Computed values

formula  space group  system  lab value  functional  remark  result
wurtzite ZnTe  P63mc  -  -  PBEsol  -  elastic modulus C33 98.79 GPa; elastic modulus C44 19.51 GPa
C₂CaO₆Pb  R3̄  -  -  PBEsol  -  elastic modulus C33 73.32 GPa; elastic modulus C44 28.23 GPa; ν (Hill average) 0.346; v_L (polycrystal) 4.883 km s⁻¹; transverse acoustic velocity v_T in polycrystalline form 2.367 km s⁻¹; Debye temperature Θ_D from the average sound velocity 334.0 K
PbSn₂Y  P4/mmm  -  -  LDA  -  elastic modulus C33 82.65 GPa; elastic modulus C44 30.35 GPa; ν (Hill average) 0.372
WZ AlAs  -  -  AlAs (F-43m): Knoop hardness 5 GPa, longitudinal speed of sound 5.7 km/s (approximate, derived from GaAs/AlAs superlattice line frequencies with elastic model, along growth axis, Raman folded acoustic phonons); AlAs (zincblende, F-43m): Poisson's ratio 0.3  LDA  -  elastic modulus C33 154.2 GPa; elastic modulus C44 32.26 GPa; ν (Hill average) 0.276; calculated Vickers hardness (empirical relation) 6.008 GPa; v_L (polycrystal) 5.821 km s⁻¹; transverse acoustic velocity v_T in polycrystalline form 3.238 km s⁻¹
ordered Ga₀.₅Al₀.₅P₀.₅Sb₀.₅  P3m1  -  -  LDA  -  elastic modulus C33 147.3 GPa; elastic modulus C44 29.47 GPa
SiC  P-6m2  -  -  PBE  -  elastic modulus C33 516.5 GPa; elastic modulus C44 106.4 GPa
BrCuILi  P3m1  -  -  PBEsol  -  elastic modulus C33 38.26 GPa; elastic modulus C44 6.10 GPa
Ga₂InO₆Sc  R3  -  -  PBE  -  elastic modulus C33 267.2 GPa; elastic modulus C44 68.55 GPa; ν (Hill average) 0.319; v_L (polycrystal) 6.886 km s⁻¹; transverse acoustic velocity v_T in polycrystalline form 3.552 km s⁻¹; Debye temperature Θ_D from the average sound velocity 527.2 K
GaIn₂Sb₃  P3m1  -  -  PBEsol  -  elastic modulus C33 86.58 GPa; elastic modulus C44 20.41 GPa; ν (Hill average) 0.284; calculated Vickers hardness (empirical relation) 3.433 GPa; v_L (polycrystal) 3.653 km s⁻¹; transverse acoustic velocity v_T in polycrystalline form 2.007 km s⁻¹
Sr2TiPbO6  P4/mmm  -  -  PBE  -  elastic modulus C33 251.5 GPa; elastic modulus C44 65.49 GPa
ordered In₀.₅Ga₀.₅Bi  P3m1  -  -  PBEsol  -  elastic modulus C33 76.03 GPa; elastic modulus C44 14.39 GPa
Janus SSeSn  -  -  -  optB88-vdW  -  elastic modulus C33 30.40 GPa; elastic modulus C44 10.06 GPa
trigonal Se  P3₂21  -  C33 74.1 GPa, C44 14.9 GPa (hexagonal, single crystal, 300 K), Poisson's ratio 0.27 (from measured elastic constants, ultrasonic), longitudinal speed of sound 3350 m/s, or 3.35 km/s (293 K), Debye temperature 150 K (hexagonal, low-temperature value); Se (amorphous): transverse speed of sound 0.96 km/s (290 K)  PBE  doubtful: it relaxed to a cell whose proportions differ from the given one's by over 8%  elastic modulus C33 70.29 GPa; elastic modulus C44 11.84 GPa; ν (Hill average) 0.224; v_L (polycrystal) 2.019 km s⁻¹; transverse acoustic velocity v_T in polycrystalline form 1.204 km s⁻¹; Debye temperature Θ_D from the average sound velocity 128.2 K
As₂Ga₃Sb  I4̄m2  -  -  r2SCAN  -  elastic modulus C33 105.4 GPa; elastic modulus C44 51.99 GPa; ν (Hill average) 0.238; calculated Vickers hardness (empirical relation) 6.326 GPa; v_L (polycrystal) 4.766 km s⁻¹; transverse acoustic velocity v_T in polycrystalline form 2.793 km s⁻¹
PtS₆Sn₂  P3̄m1  -  -  LDA  -  elastic modulus C33 35.23 GPa; elastic modulus C44 20.24 GPa; ν (Hill average) 0.250
ordered W₀.₇₅Mo₀.₂₅Te₂  P6̄m2  -  -  rVV10  -  elastic modulus C33 50.86 GPa; elastic modulus C44 17.00 GPa
wurtzite CdTe  P6₃mc  initially wurtzite  CdTe (F-43m): Poisson's ratio 0.4, longitudinal speed of sound 3.08 km/s; CdTe (cubic, F-43m): Debye temperature 162 K (300 K); CdTe (zincblende, F-43m): transverse speed of sound 1.7 km/s (300 K)  r2SCAN  -  elastic modulus C33 69.98 GPa; elastic modulus C44 11.35 GPa; ν (Hill average) 0.348; v_L (polycrystal) 3.223 km s⁻¹; transverse acoustic velocity v_T in polycrystalline form 1.554 km s⁻¹; Debye temperature Θ_D from the average sound velocity 158.6 K
wurtzite Si₀.₅Ge₀.₅  -  -  -  PBE  -  elastic modulus C33 179.0 GPa; elastic modulus C44 44.38 GPa; ν (Hill average) 0.200; calculated Vickers hardness (empirical relation) 8.399 GPa; v_L (polycrystal) 6.238 km s⁻¹; transverse acoustic velocity v_T in polycrystalline form 3.819 km s⁻¹
β-N₄Si₃  P6₃/m  starting from the P63 structure  C33 574 GPa (β, single crystal), C44 117 GPa (β, gas-pressure sintered polycrystal, single-crystal constants derived from X-ray elastic constants via Kröner model, X-ray diffraction)  GFN1-xTB (tight binding)  -  elastic modulus C33 377.7 GPa; elastic modulus C44 71.60 GPa; energy per atom referenced to the P63/m structure 0.00 meV per atom
ordered Ga₀.₅Al₀.₅As₀.₅Sb₀.₅  R3m  -  -  PBE  -  elastic modulus C33 112.3 GPa; elastic modulus C44 29.50 GPa; ν (Hill average) 0.243; calculated Vickers hardness (empirical relation) 5.107 GPa; v_L (polycrystal) 4.675 km s⁻¹; transverse acoustic velocity v_T in polycrystalline form 2.724 km s⁻¹
Si₂Sn  P3m1  -  -  r2SCAN  -  elastic modulus C33 156.5 GPa; elastic modulus C44 43.39 GPa; ν (Hill average) 0.225; calculated Vickers hardness (empirical relation) 7.310 GPa; v_L (polycrystal) 5.899 km s⁻¹; transverse acoustic velocity v_T in polycrystalline form 3.515 km s⁻¹
ordered Hf₀.₅Ti₀.₅O₂  P6₃  -  -  PBEsol  -  elastic modulus C33 113.7 GPa; elastic modulus C44 13.91 GPa; ν (Hill average) 0.416; v_L (polycrystal) 6.016 km s⁻¹; transverse acoustic velocity v_T in polycrystalline form 2.281 km s⁻¹; Debye temperature Θ_D from the average sound velocity 257.2 K
CdHfO₃  R3c  -  -  r2SCAN  -  elastic modulus C33 229.8 GPa; elastic modulus C44 84.49 GPa; ν (Hill average) 0.313; v_L (polycrystal) 5.776 km s⁻¹; transverse acoustic velocity v_T in polycrystalline form 3.015 km s⁻¹; Debye temperature Θ_D from the average sound velocity 429.8 K
wurtzite AlN  P63mc  -  C33 390 GPa (wurtzite, 300 K), C44 120 GPa (wurtzite, 300 K), Poisson's ratio 0.234 (polycrystal, ultrasonic), Vickers hardness 1225 kgf/mm² (298 K), longitudinal speed of sound 11 km/s, transverse speed of sound 6360 m/s  r2SCAN  -  elastic modulus C33 384.6 GPa; elastic modulus C44 123.3 GPa; ν (Hill average) 0.239; calculated Vickers hardness (empirical relation) 20.06 GPa; v_L (polycrystal) 10.89 km s⁻¹; transverse acoustic velocity v_T in polycrystalline form 6.373 km s⁻¹